Computed values

## orthorhombic KLi₄Eu₂Sb₄ (Immm)
r²SCAN results
atomic volume: 26.1 Å³/atom

## monoclinic KPtTe₂ (C2/m)
r2SCAN+rVV10 results
atomic volume: 29.8 Å³/atom

## Tb5O4(SeO3)2Cl3 (C2/m)
HSE results
atomic volume: 16.4 Å³/atom

## tetragonal TlCu₄Br₅ (P4̄m2)
r2SCAN+rVV10 results
atomic volume: 23.8 Å³/atom

## NiSe (P4/nmm)
r2SCAN+rVV10 results
atomic volume: 17.8 Å³/atom
experiment: NiSe (P63/mmc): volume = 15.51 Å³/atom (diffraction)

## tetragonal LiAl₃P₂Se₂ (P4̄m2)
r2SCAN+rVV10 results
atomic volume: 21.5 Å³/atom

## orthorhombic magnesium ditelluride (Pnnm)
GGA-PBE results
atomic volume: 31.0 Å³/atom
experiment: MgTe2 (Pa-3): volume = 28.89 Å³/atom (diffraction)

## trigonal RhSn₄ (P3₁21)
r²SCAN results
atomic volume: 23.3 Å³/atom

## tetragonal CsK₄Br₅ (I4/mmm)
r2SCAN+rVV10 results
atomic volume: 38.0 Å³/atom

## cubic scandium dodecaboride
GGA-PBE results
atomic volume: 7.8 Å³/atom
experiment: volume = 7.80 Å³/atom (diffraction)

## Be3O(CN2)2 (P3m1)
r²SCAN results
atomic volume: 8.4 Å³/atom

## orthorhombic Lu₂ReC₂ (Pnma)
r²SCAN results
atomic volume: 15.4 Å³/atom